PBEsol run on monoclinic W₂O₅ (C2/c), -3% (001) biaxial strain, out-of-plane dimension fixed finished: D(E) averaged from about 0.4 eV below to about 0.4 eV above E_F = 0.298 states/eV per atom, strain energy = 29.03 meV per atom, average in-plane stress (tensile positive) = -13.54 GPa
BLYP run on tetragonal Ni₄PdAl₃ (P4/mmm) finished: theoretical VBM–CBM gap = 0.0 eV
r2SCAN run on monoclinic NaSr₂Fe₂N₃ (C2/c), under uniaxial strain of -4.5% in the [100] direction finished: total magnetic moment per atom = 0.0 μB/atom
PET-OMat-S (machine-learned potential) run on V4NbGa3 (I4/mmm) finished: heat of formation = -0.1 eV/atom
PBEsol run on tetragonal LaGaH₄F₂ (I4/mmm) finished: electron effective mass m* = 0.94 m₀
r2SCAN run on tetragonal LaNi₂Al₂ (P4/nmm), in the LaPd₂Al₂ lattice finished: D(E) averaged from about 0.2 eV below to about 0.2 eV above E_F = 0.826 states/eV per atom
HSE12s run on Ni5Ag3 (Cmmm) (remark: doubtful: it relaxed to a cell whose proportions differ from the given one's by over 8%) finished: D(E) averaged from about 0.2 eV below to about 0.2 eV above E_F = 0.279 states/eV per atom, degree of spin polarisation around E_F = -7.74 %, largest atomic spin magnetic moment = 1.057 μ_B
r2SCAN-L run on tetragonal LaPt₂Ge₂ (I4/mmm) finished: D(E) averaged from about 0.4 eV below to about 0.4 eV above E_F = 0.625 states/eV per atom
SCAN run on SnS2, sheet, +3% biaxial strain in its plane finished: conduction band minimum below the vacuum level = 5.3 eV
PBEsol run on trigonal Co₅Pd₄Ni (P3m1), under uniaxial strain of -1% in the [1-100] direction finished: largest atomic spin magnetic moment = 1.908 μ_B, uniaxial tensile stress (negative in compression) = -2.669 GPa
PET-OMat-S (machine-learned potential) run on tetragonal CaPt₂ZnGe (P4/nmm) finished: Voigt–Reuss–Hill shear modulus = 24.92 GPa, Young's modulus E in the Hill approximation = 69.10 GPa, elastic stiffness c11 = 123.1 GPa, elastic stiffness c12 = 71.57 GPa, elastic stiffness c13 = 101.0 GPa, elastic stiffness c33 = 161.3 GPa
PBEsol+DMFT run on orthorhombic Ge₃NbO₈ (Cmmm), in the Hf₃NbO₈ lattice finished: theoretical VBM–CBM gap = 0.0 eV
r2SCAN run on triclinic Zn₃P₂O₈ (P-1), under uniaxial strain of -2.25% in the [010] direction finished: harmonic mean of the directional hole effective masses = 1.722 m₀, strain energy = 1.341 meV per atom, uniaxial tensile stress (negative in compression) = -1.656 GPa
r2SCAN run on orthorhombic Co₅CuTi₆ (Cmmm) finished: theoretical VBM–CBM gap = 0.0 eV
LAK run on TiIr2Al (Fm-3m) finished: volume per atom = 15 Å³ per atom
SOGGA run on tetragonal Ag₁₂NiIn₃ (P4/mmm) finished: heat of formation = 0.0 eV/atom
PBEsol run on CuCNS (P63mc), -1.6% uniaxial strain along [1-100] finished: average transverse strain = 0.504 %
r2SCAN+D3(BJ) run on trigonal AgGaP₂Se₆ (P-31c), +0.5% (0001) biaxial strain finished: electron effective mass m* = 0.22 m₀
r2SCAN run on monoclinic Au₈Zn₂Al (C2/m) finished: D(E) averaged from about 0.4 eV below to about 0.4 eV above E_F = 0.260 states/eV per atom, Voigt–Reuss–Hill shear modulus = 14.27 GPa, Young's modulus E in the Hill approximation = 41.11 GPa, ν_H = 0.441, longitudinal wave speed c_L in a polycrystal = 2.939 km/s, speed of sound (shear waves, polycrystal) = 0.957 km/s
rev-vdW-DF2 run on monoclinic ZrMo₂O₈ (C2/m), uniaxial strain ∥ [001]: +1.6%, transverse dimensions constant finished: theoretical VBM–CBM gap = 2.9 eV
PET-OMat-S (machine-learned potential) run on trigonal V₂Cr₄C₃N₃ (P3m1) finished: frequency of the lowest Γ-point optical mode (negative values denote imaginary frequencies) = 119.6 cm⁻¹
PBEsol run on orthorhombic B₄AlP₃Sb₂ (Imm2) finished: volume per atom = 16 Å³ per atom
HSE06 run on monoclinic Co₂Fe₅Pd₃ (P2/m) finished: heat of formation = -0.3 eV/atom
mBJ run on θ-Al₂O₃, applied [100]–[010] shear of +1.12% (remark: doubtful: the differences between the cells may be largely numerical noise or rounding) finished: electron effective mass m* = 0.43 m₀
r2SCAN run on orthorhombic Au₂Ag₆As (Immm) finished: theoretical VBM–CBM gap = 0.0 eV
r2SCAN+D4 run on triclinic C₈H₉BrN₂O₃ (P-1) finished: heat of formation = -0.4 eV/atom
r2SCAN run on Ti₂GaN MAX phase, under uniaxial strain of -0.8% in the [1-100] direction finished: volume per atom = 13 Å³ per atom
SCAN run on TaNbC2 (C2/m), C2/m order (remark: doubtful: it includes the strain energy of another functional's geometry) finished: total energy with respect to the Cm-ordered phase = 1.123 meV per atom
HSE06 run on monoclinic PbCdSe₂ (C2/m) finished: theoretical VBM–CBM gap = 0.6 eV
LDA run on rhombohedral CaZrO₃ (R-3c) (remark: doubtful: it includes the strain energy of another functional's geometry) finished: heat of formation = -3.7 eV/atom; vs expt.: CaZrO3 (Pnma): formation enthalpy = -1776 kJ/mol (powder, 298.15 K, hydrofluoric acid solution calorimetry)
PBEsol run on tetragonal Cs₃NbO₄ (I-42m) finished: low-frequency dielectric constant = 7
HSE06+D3 run on tetragonal BiOBr, -3% (001) biaxial strain finished: cell length a = 3.780 Å, lattice constant c = 8.832 Å, ρ = 8.024 g/cm³, mean distance to the closest neighbouring atom = 2.570 Å, shortest O–neighbor distance in the first coordination shell = 2.287 Å, longest O bond length in the first coordination shell = 2.287 Å; vs expt.: unstrained BiOBr (PbFCl type, P4/nmm): a = 3.926, c = 8.103 Å (298 K); unstrained BiOBr (tetragonal, P4/nmm): density = 8.08 g/cm³ (298 K)